DFT results

Q: What does GW (G0W0@PBE) give for ScInN2 (R-3m)?
A: The calculated band gap is 2.64 eV.

Q: What does r²SCAN give for rock salt strontium monoxide (at 4 GPa)?
A: The calculated band gap is 3.73 eV.
In the lab, SrO (NaCl type, Fm-3m) at ambient pressure shows a band gap of 6.0 eV (approximate).

Task: estimate the r2SCAN+D3(BJ) result for NaLiTe2 (P63/mmc, no. 194) (+1.5% biaxial strain in the (0001) plane).
Answer: calculated band gap 0.35 eV

Q: What does GW (G0W0@PBE) give for GeTiO4 (Cmmm, no. 65) (on the lattice of GeSiO4)?
A: The calculated band gap is 3.42 eV.

Q: What does GGA-PBEsol give for strontium hafnium oxide (Imma, no. 74) (+3% biaxial strain in the (001) plane)?
A: The calculated band gap is 3.82 eV.
In the lab, unstrained SrHfO3 (cubic perovskite, Pm-3m) shows a band gap of 6.1 eV.

Task: estimate the GW (G0W0@PBE) result for Sc2InN3 (P-3m1, no. 164) (+2.4% biaxial strain in the (0001) plane).
Answer: calculated band gap 2.08 eV

Q: What does optB86b-vdW give for PtNi3Ge4 (Pm, no. 6) (+2.25% biaxial strain in the (100) plane)?
A: The calculated band gap is 0.00 eV.

Q: What does WC give for SnO2 (P6222)?
A: The calculated band gap is 1.78 eV.
When SnO2 (P42/mnm) is measured, the band gap is 3.47 eV (298 K).

Q: What does HSE06@PBE give for Li4Cl3Br (C2/m, no. 12) (+1.5% biaxial strain in the (001) plane)?
A: The calculated band gap is 6.73 eV.

Task: estimate the WC result for K2NaCl3 (P-3m1) (-1.2% biaxial strain in the (0001) plane).
Answer: calculated band gap 4.94 eV

Task: estimate the r²SCAN result for Ga2NAs (Cm, no. 8) (+1% biaxial strain in the (001) plane, other dimensions held).
Answer: calculated band gap 0.00 eV

Q: What does PBE+U give for CuTaO3 (R-3c, no. 167)?
A: The calculated band gap is 1.35 eV.
Experimentally, CuTaO3 (R-3c) has a band gap of 2.23 eV (powder, diffuse reflectance).